DFT results

compound & symmetry & system & theory & remark & result & measured \\
\hline
tetragonal GeO$_4$Si & I$\bar{4}$ & - & r²SCAN & - & net magnetization 0.00 μ_B/atom & - \\
2H-S$_2$Sn & - & - & r²SCAN+rVV10 & - & volume 23.1 Å3/atom & - \\
hexagonal InLuO$_3$ & P6$_3$cm & - & HSE & - & volume 13.6 Å3/atom & - \\
orthorhombic AlGe$_3$Sr$_2$ & Pnma & - & r²SCAN & - & theoretical density 4.53 g/cc; ΔE vs. competing phases 6 meV per atom; atomisation energy per atom 3.72 eV/atom; DOS at the Fermi level 0.21 per eV per atom & - \\
orthorhombic CuRh$_6$Ti$_5$ & Immm & - & r²SCAN & - & phonon-limited resistivity at 300 K along the most conductive direction (r2SCAN, with any spin-orbit correction) 44.90 micro-ohm cm & - \\
(010) monoclinic Fe$_2$Mn$_5$ surface & C2/c & - & r²SCAN & - & surface energy γ 1.98 J/m² & - \\
trigonal SiTe & P$\bar{3}$m1 & - & r²SCAN+rVV10 & - & net magnetization 0.00 μ_B/atom & - \\
tetragonal FeGaTa$_4$ & P4/mcc & - & r²SCAN & - & maximum magnetic moment on an individual atom 1.68 μ_B; μ$_{0M}$ 0.00 T; abs(P(E$_F$)) 0.00 %; energy of the lowest non-ferromagnetic order relative to the ferromagnetic state -32 meV per magnetic atom & - \\
Mg2CdSe3 & Cc & - & r²SCAN+rVV10 & - & elastic shear modulus 16 GPa; Young's modulus 44 GPa & - \\
rhombohedral MgMnO$_6$Zr$_2$ & R3 & - & r²SCAN & - & maximum magnetic moment on an individual atom 4.10 μ_B; μ$_{0M}$ 0.00 T; energy of the lowest non-ferromagnetic order relative to the ferromagnetic state -5 meV per magnetic atom & - \\
tetragonal Hg$_3$Te$_4$Zn & I$\bar{4}$2m & - & r²SCAN+rVV10 & - & r2SCAN BTE mean free path Λ$_{50}$ at 50% thermal conductivity accumulation at 300 K 24.0 nm; τ$_{4ph}$⁻¹/τ$_{tot}$⁻¹ for heat-carrying modes (r2SCAN-BTE, T = 300 K) 39.3 % & - \\
NdCu2Ge2 & I4/mmm & - & linear response in r²SCAN & - & λ$_{ep}$ (r2SCAN) 0.29 & - \\
NiTaO4 & I41md & - & r²SCAN+DMFT at 600 K with no U on the anions & as a metal, which may be false & ratio of DMFT to DFT optical spectral weight up to 0.5 eV 32 %; daylight transmittance at a film thickness of 10 nm from dynamical mean-field theory 63.2 %; fraction of incident solar energy absorbed by the flat metal surface in DMFT 75 %; DMFT absorption coefficient at 633 nm 15.1 per μm; DMFT reflectance at 633 nm 22 %; theoretical paramagnetic-state gap in the dynamical mean-field theory calculation of optical properties 0.0 eV & - \\
CuZn2InSe4 & I-42m & - & HSE06+D3 & - & theoretical minimum direct energy gap 1.59 eV; theoretical density 5.65 g/cc; ΔE vs. competing phases 4 meV per atom & - \\
orthorhombic CN$_2$Ti$_4$ & Cmcm & - & r²SCAN & - & ΔE$_f$ -1.43 eV/atom & - \\
(310) orthorhombic AlGa$_2$N$_3$ surface & Cmc2$_1$ & - & r²SCAN+rVV10 & - & surface energy γ 2.26 J/m² & - \\
trigonal Mg$_2$N$_2$Sr & P$\bar{3}$m1 & - & BSE on r²SCAN & - & linear dichroism in N K-edge XAS 1.64 Mb; energy of the first N K-edge peak below the conduction band minimum (BSE) -0.8 eV & - \\
orthorhombic InZn$_2$Zr$_2$ & Cmmm & - & r²SCAN & - & theoretical density 7.53 g/cc; ΔE vs. competing phases -15 meV per atom; atomisation energy per atom 3.76 eV/atom; DOS at the Fermi level 0.45 per eV per atom & - \\
Sc4Pt3Ga & R-3m & - & r²SCAN & - & ΔE$_f$ -1.15 eV/atom & - \\
rhombohedral AgSScSe & R3m & - & r²SCAN & - & bulk modulus K 69 GPa & - \\
cubic BSc$_3$Sn & Pm$\bar{3}$m & - & r²SCAN+rVV10 & - & elastic shear modulus 76 GPa; Young's modulus 178 GPa & - \\
(31$\bar{1}$) monoclinic F$_{13}$Na$_5$Zr$_2$ surface & C2/m & - & r²SCAN & - & surface energy γ 0.51 J/m² & - \\
beta-InSe & P63/mmc & scheme: MBD-FI, parts: layers & HSE06+TS & - & HSE06+TS exfoliation energy 17.8 meV/Å^2 & - \\
(103) tetragonal Nb$_2$Pd surface & I4/mmm & - & r²SCAN & - & surface energy γ 1.89 J/m² & - \\
2H-Se$_2$W & - & temperature: 300 & Boltzmann equation in r²SCAN+rVV10 & - & isotropic average of the lattice thermal conductivity tensor at 300 K (Boltzmann transport, r2SCAN meta-GGA) 39.32 W/(m·K); worst-direction phonon thermal conductivity k$_{ph}$ at 300 K (Boltzmann transport, r2SCAN) 2.73 W/(m·K); max-to-min anisotropy ratio of the phonon thermal conductivity at 300 K from r²SCAN BTE calculations 21.08; mean ratio of phonon line width to phonon frequency at 300 K (DFT-BTE, r2SCAN) 0.21 %; off-diagonal share of the lattice thermal conductivity at 300 K from r2SCAN Boltzmann transport 0.08 % & thermal conductivity = 40 W/(m K) (in the basal plane, 295 K, time-domain thermoreflectance) \\
hexagonal AsK$_2$Na & P6$_3$/mmc & - & r²SCAN & - & theoretical energy gap 0.64 eV & - \\
B$_2$Ni$_3$O$_6$ kotoite & - & - & r²SCAN & - & theoretical density 4.91 g/cc; ΔE vs. competing phases -9 meV per atom; atomisation energy per atom 5.76 eV/atom & - \\
monoclinic Ag$_3$AsS$_3$ & C2/c & - & HSE & - & ΔE$_f$ -0.18 eV/atom & Ag3AsS3 (R3c): formation enthalpy = -111 kJ/mol, or -0.165 eV per atom (by high-temperature calorimetry) \\
FeSi-type GeRu & - & - & GGA-PBEsol & - & bulk modulus K 197 GPa & - \\
rhombohedral AsHgInSe & R3m & temperature: 300, mass of: Hg, mass: 114.8 & Boltzmann equation in r²SCAN+rVV10, with Hg's mass set to 114.8 & without scattering by electrons & phonon thermal conductivity along the b axis at T = 300 K from r²SCAN Boltzmann transport calculations with the mass of one atomic species modified 1.86 W/(m·K); κ$_L$ along c at 300 K (r2SCAN BTE, mass of one atomic species changed) 1.41 W/(m·K) & - \\
orthorhombic Ba$_2$La$_2$Se$_5$ & Cmce & - & DD-r²SCANH with spin-orbit coupling & - & DD-r2SCANH minimum direct gap minus fundamental gap 0.03 eV & - \\
orthorhombic Ba$_2$GeO$_4$ & Pnma & - & r²SCAN0 & - & low-frequency dielectric constant 17.6 & - \\